First-principles data

Q: What does HSE06@PBE give for monoclinic InGaS3 (Cm) (under biaxial strain of -0.75% in the (010) plane)?
A: The calculated smallest valence-to-conduction band gap at the same k-point is 2.242 eV.
Experimentally, unstrained InGaS3 (P61) has a band gap of 2.73 eV (imaging spectroscopic ellipsometry).